Computed values

Compound	Space group	Case	Theory	Result	measured
arsenic(III) telluride	P63cm, no. 185	-	r2SCAN+rVV10	density 5.54 g/cm³; energy above competing phases 49 meV/atom; cohesive energy 2.69 eV/atom	As2Te3 (C2/m): cohesive energy 2.64 eV per atom (heats of formation); As2Te3 (monoclinic, C2/m): density 6 g/cm³ (single crystal, 293 K)
Ga2TeSe2	Cc, no. 9	(100) surface plane	r2SCAN+rVV10	surface energy 0.53 J/m2	-
Li3NbO4	C2/m	-	r²SCAN	formation energy -2.62 eV/atom	-
NaTiHg	P4/nmm, no. 129	-	r²SCAN	density 6.57 g/cm³; energy above competing phases 110 meV/atom; cohesive energy 2.16 eV/atom; states at Fermi level 0.64 per eV per atom	-
CuTi2MoO6	R3	-	r2SCAN+U	largest atomic moment 1.74 μB; magnetisation 0.00 T; lead of parallel spins over the best other order -4 meV per magnetic atom	-
CaPtH6	P63mc, no. 186	-	r²SCAN	shear modulus 14 GPa; Young's modulus 37 GPa	-
CrCoSi2	P21, no. 4	-	r²SCAN	volume 11.3 Å³/atom	-
ZrSeS	P3m1, no. 156	-	r2SCANh	volume 25.4 Å³/atom	-
SnTcO4	I41md, no. 109	-	HSE06	volume 11.5 Å³/atom	-
TaRu3	Pm-3m	(211) surface	r²SCAN	work function 4.42 eV	-
LaFe2Si2	I4/mmm, no. 139	-	r²SCAN	calculated band gap 0.00 eV	-
Co2FeAl	Fm-3m, no. 225	-	r²SCAN	formation energy -0.40 eV/atom	Co2FeAl (alloy, Pm-3m): formation enthalpy -90 kJ/mol (298 K, high-temperature direct synthesis calorimetry)